DFT results

PBEsol gives ScGaAlN3 (space group P3m1) a zero-frequency electronic refractive index (directional average) of 2.831.
PBE predicts that antifluorite magnesium germanide has a calculated E_gap of 0.15 eV. Experimentally, Mg2Ge (Fm-3m) has a band gap of 0.54 eV (polycrystal).
PBEsol gives In2AlN3 (space group I-4m2) (+2.4% uniaxial strain along [001]) a cell volume per atom of 13.7 Å³/atom.
MS2 gives MgHgS2 (space group P-4m2) (-1% uniaxial strain along [001]) an orientationally averaged effective hole mass (harmonic average) of 0.425 mₑ, an E(ε) − E(0) of 0.208 meV atom⁻¹ and a stress along the uniaxial loading direction (positive for tension) of -0.238 GPa.
LDA gives α-calcium a DOS within ~0.2 eV of E_F of 1.204 states/eV per atom, a Fermi velocity averaged over the Fermi surface of 3.366 10⁵ m/s, a direction-averaged ω_p of 3.603 eV and a direction-averaged ρλ of 12.13 10⁻¹⁶ Ω m².
PBE gives Ni3AgIn2 (space group P-6m2) (remark: doubtful: it includes the strain energy of another functional's geometry) an E_form of 0.00 eV per atom.
PBEsol predicts that scheelite-type strontium molybdate (space group I41/a) has a Hill shear modulus of 33.64 GPa, a polycrystalline Young's modulus (Hill) of 87.31 GPa, an elastic stiffness constant C11 of 120.2 GPa, an elastic stiffness constant C12 of 61.89 GPa and an elastic stiffness constant C13 of 46.10 GPa. Experimentally, it has a shear modulus of 33 GPa, a Young's modulus of 87 GPa, a C11 of 119 GPa (tetragonal, single crystal, 298 K), a C12 of 62 GPa (tetragonal, single crystal, 298 K) and a C13 of 44.4 GPa (tetragonal).
PBEsol gives AlBNAs (space group R3m) (-2% biaxial strain in the (0001) plane) an elastic stiffness constant C44 of 63.19 GPa, an E(ε) − E(0) of 12.87 meV atom⁻¹, an average in-plane normal stress (+ tensile, − compressive) of -8.362 GPa, a Poisson's ratio (Voigt–Reuss–Hill average) of 0.264, a longitudinal sound speed in the polycrystalline material of 8.297 km/s and a transverse sound velocity v_t of the polycrystalline aggregate of 4.698 km/s.
PET-OMAD-S (machine-learned potential) gives Nb2SiAs (space group P63/mmc) a frequency of the lowest Γ-point optical mode (negative values denote imaginary frequencies) of 108.3 cm⁻¹.
PBE predicts that Hg2S (space group Pn-3m) (remark: doubtful) has a DOS within ~0.2 eV of E_F of 0.716 states/eV per atom.
optB88-vdW gives half-Heusler LiCdP (space group F-43m) a frequency of the lowest Γ-point optical mode (negative values denote imaginary frequencies) of 200.1 cm⁻¹.
LDA predicts that potassium tetrabromopalladate(II) (space group P4/mmm) (+1% uniaxial strain along [001]) has a calculated E_gap of 0.90 eV. In experiments on unstrained K2PdBr4 (P4/mmm), the optical gap is 1.82 eV (single crystal, 8 K, optical absorption).
TPSS predicts that YC6 (space group Pm-3m) (on the lattice of YB6) has a DOS within ~0.2 eV of E_F of 0.302 states/eV per atom.
PBEsol predicts that rock-salt TiC (space group Fm-3m) (at 3 GPa) (remark: without LO-TO splitting) has an ω_max(Γ) of 551 cm⁻¹.
RPBE predicts that cubic zirconium carbide has a cell volume per atom of 13.3 Å³/atom. When it is measured, the volume is 12.98 Å³/atom (298 K, diffraction).
r²SCAN predicts that Ag2AuGe (space group F-43m) has a DOS within ~0.2 eV of E_F of 0.199 states/eV per atom and a Fermi velocity averaged over the Fermi surface of 10.23 10⁵ m/s.
PET-OMAD-S (machine-learned potential) gives half-Heusler MgNiSb (space group F-43m) a Hill shear modulus of 47.51 GPa, a polycrystalline Young's modulus (Hill) of 120.8 GPa, an elastic stiffness constant C11 of 153.2 GPa, an elastic stiffness constant C12 of 55.81 GPa, an elastic stiffness constant C44 of 46.74 GPa and a Poisson's ratio (Voigt–Reuss–Hill average) of 0.272.
HSE06@PBE predicts that Cd2STe (space group P-4m2) (+1.5% biaxial strain in the (001) plane) has a calculated direct band gap of 1.280 eV.
HSE03 gives boron nitride (space group F-43m) (+2.4% uniaxial strain along [110]) a calculated direct band gap of 9.871 eV. Experiment gives BN (hexagonal (h-BN), P63/mmc) a smallest direct gap of 6.4 eV (film, 300 K, photocurrent spectroscopy).
PET-OMat-S (machine-learned potential) gives VZr2N3 (space group P-3m1) an E_form of -1.50 eV per atom.
PBE predicts that D022 TaAl3 (space group I4/mmm) (-3.6% biaxial strain in the (110) plane, other dimensions held) has a DOS within ~0.2 eV of E_F of 0.135 states/eV per atom.
SevenNet-0 (machine-learned potential) predicts that 1T-palladium ditelluride (remark: without LO-TO splitting) has an ω_max(Γ) of 122 cm⁻¹.
PET-OMAD-S (machine-learned potential) predicts that Cu2TlS2 (space group I4/mmm) (remark: without LO-TO splitting) has an ω_max(Γ) of 286 cm⁻¹.
GW (G₀W₀@PBE) predicts that ZB indium phosphide has a calculated E_gap of 1.10 eV. As measured, it has a band gap of 1.34 eV (298 K).